Computed values

Experiment gives unstrained GaP (F-43m) a volume of 20.24 Å³/atom (diffraction). We ran DFT-PBE on wurtzite GaP [P6₃mc] (under biaxial strain of -0.8% in the (101̄0) plane) and found that its average volume per atom is 20.6 Å³ per atom.
We ran DFT-r2SCAN on ordered CdBiS₂I₀.₅Br₀.₅ [Cm] (under biaxial strain of +2.4% in the (001) plane) and found that its hole effective mass (harmonic mean over directions) is 1.177 m₀, its E(ε) − E(0) is 5.708 meV per atom and its avg. in-plane stress (+ = tension) is 1.466 GPa.
When Hf3 O8 Sn1 [P4/mmm] is calculated with GLLB-SC, the CBM effective mass is 0.46 m₀.
When TaNb2VO10 [Pm] (-0.5% uniaxial strain along [100]) is calculated with DFT-PBEsol, the distance from Ta to its farthest first-shell neighbor is 2.176 Å and the strain averaged over the two transverse directions is 0.091 %.
We ran DFT-PBEsol on La1 Sb2 Te2 Y1 [P4mm] and found that its ΔH_f is -1.22 eV atom⁻¹.
In the lab, Co (Fm-3m) shows a saturation moment per atom of 1.7 μB (fcc, bulk phase value). When Co [Fm3̄m] is calculated with DFT-PBE, the magnetic moment is 1.59 μ_B/atom.
We ran PET-OMat-S (machine-learned potential) on N3 Ru1 Ta2 [P6̄] and found that its ΔH_f is -0.41 eV atom⁻¹.
When CdTiAs2 [R3m] is calculated with PET-OMAD-S (machine-learned potential), the average volume per atom is 24.1 Å³ per atom.
Measurements on BeO (P63mc) find a band gap of 10.4 eV. We ran HSE06@PBE on B1 BeO and found that its computed energy gap is 10.35 eV.
We ran DFT-PBEsol on Al3 Ga2 In1 N6 [Pm] and found that its lowest ω_opt(Γ) (< 0 if imaginary) is 100.4 cm^-1.
When Fe3Co2Ni7 [P-4m2] is calculated with DFT-PBEsol, the average volume per atom is 10.6 Å³ per atom.
When Fe2 O7 Si2 [C2/c] is calculated with DFT-r2SCAN, the largest single-site spin moment (m_max) is 4.130 μB.
We ran DFT-PBEsol on N2 V1 W1 [Imm2] and found that its density of states N(E) averaged over approximately E_F ± 0.2 eV is 0.518 states/eV per atom and its average Fermi velocity is 3.926 10⁵ m/s.
When In3GaAs3Sb [Pm] (on the lattice of In3GaP3Sb) is calculated with DFT-PBEsol, the average nearest-neighbor distance is 2.511 Å and the average distance from the As site to its 4 nearest neighbors is 2.544 Å.
When B2 DyAl is calculated with DFT-r2SCAN, the average volume per atom is 23.4 Å³ per atom.
When unstrained Si (4-layer polytype, P63/mmc) is measured, the band gap is 1.2 eV (optical transmission). We ran GFN1-xTB (tight binding) on hexagonal diamond Si [P63/mmc] (+2.4% uniaxial strain along [0001]) and found that its computed energy gap is 0.44 eV.
When C4 Sc1 Sr1 [C2/m] is calculated with PET-OMat-S (machine-learned potential), the average volume per atom is 14.6 Å³ per atom.
When Hf3VS8 [P2/m] (+1% uniaxial strain along [010]) is calculated with PBE+D3(BJ), the magnetic moment is 0.08 μ_B/atom.
When Be3 La2 P4 [P6̄m2] (under biaxial strain of -0.75% in the (0001) plane) is calculated with DFT-PBE, the strain along the (0001) plane normal is 0.367 %.
When Ni1 V2 [Fm3̄m] (at 6 GPa) is calculated with DFT-r2SCAN, the density of states N(E) averaged over approximately E_F ± 0.2 eV is 1.736 states/eV per atom and the average Fermi velocity is 2.465 10⁵ m/s.
When As3 Ga2 In1 [I4̄m2] (under biaxial strain of -1.2% in the (001) plane) is calculated with PBE+D3(BJ), the average volume per atom is 24.8 Å³ per atom.
When C6 Si5 Sn1 [P3m1] is calculated with RPBE, the computed direct gap E_g,dir is 2.471 eV.
When pyrite-type CdSe₂ [Pa3̄] is calculated with WC, the computed direct gap E_g,dir is 0.790 eV.
We ran DFT-PBE on ordered AlP₀.₅As₀.₅ [R3m] (using the Ga₂PAs cell parameters) and found that its computed direct gap E_g,dir is 2.026 eV.